Calculated properties

* Ba2HgS5 (Pnma, No. 62): DFT (r2SCAN) length of lattice vector a 12.241 Å, unit-cell edge length b 8.725 Å, unit-cell parameter c 8.423 Å; vs lab value: a = 12.19, b = 8.677, c = 8.371 Å (293 K, diffraction, on the paper's own axes)
* potassium niobate (Pm-3m, No. 221): PBE+D3 incompressibility 183 GPa; vs lab value: KNbO3 (orthorhombic, Amm2): bulk modulus 143 GPa (300 K, isothermal, Murnaghan fit to 12 GPa, high-pressure X-ray diffraction)
* Na2CdGe2S6 (Cc, No. 9): DFT (PBEsol) formation energy per atom -0.7 eV per atom
* La3CuO2S3 (Pnma, No. 62): DFT (PBEsol) formation energy per atom -2.5 eV per atom
* rock-salt nickel oxide: r2SCAN0 mean atomic volume 9 A^3/atom; vs lab value: volume 9.11 Å³/atom (diffraction)
* β-triniobium octabromide: DFT (PBE) (remark: without LO-TO splitting) maximum zone-center phonon frequency (no LO-TO splitting) 295 1/cm; vs lab value: highest zone-centre phonon 310 cm⁻¹ (300 K, polarized Raman scattering)
* lanthanum hexaboride (Pm-3m, No. 221): LAK isotropic shear modulus 136 GPa, effective isotropic Young modulus Y 326 GPa, isotropic Poisson ratio ν 0.195, elastic constant C11 486 GPa, elastic constant C12 23.9 GPa, elastic constant C13 23.9 GPa; vs lab value: Young's modulus 400 GPa, Poisson's ratio 0.2, C11 474 GPa (single crystal, 200 K, ultrasonic), C12 18.2 GPa (single crystal, 300 K, sound velocity)
* U3Si (I4/mcm): revPBE length of lattice vector a 6.034 Å, unit-cell parameter c 8.556 Å; vs lab value: a = 6.03, c = 8.696 Å (δ, phase stable below 765 C)
* vacancy-ordered double perovskite Cs2TeBr6 (Fm-3m): optB88-vdW mean atomic volume 36 A^3/atom; vs lab value: volume 35.71 Å³/atom (diffraction)
* AuCu3-type LuPd3: revPBE formation energy per atom -0.9 eV per atom
* Cs2AgBiBr6 (Fm-3m): r2SCAN+D4 incompressibility 26 GPa; vs lab value: bulk modulus 27.3 GPa
* alpha-MgH2 (P42/mnm): r2SCAN+rVV10 formation energy per atom -0.3 eV per atom; vs lab value: formation enthalpy -75.3 kJ/mol (rutile)
* FeSi-type cobalt monosilicide: r2SCANh Co spin magnetic moment m_s 0.00 μB
* Heusler Ni2TiAl: revPBE mean atomic volume 13 A^3/atom
* chromium(III) oxychloride (Pmmn, No. 59): HSE06+D3 length of lattice vector a 3.169 Å, unit-cell edge length b 3.837 Å, unit-cell parameter c 7.680 Å; vs lab value: a = 3.179 Å (on the paper's own axes)
* Ba4Ge3S9Cl2 (P63, No. 173), on the r2SCAN+rVV10 structure: G₀W₀@HSE06 calculated direct band gap 4.76 eV; vs lab value: band gap 2.91 eV (hexagonal)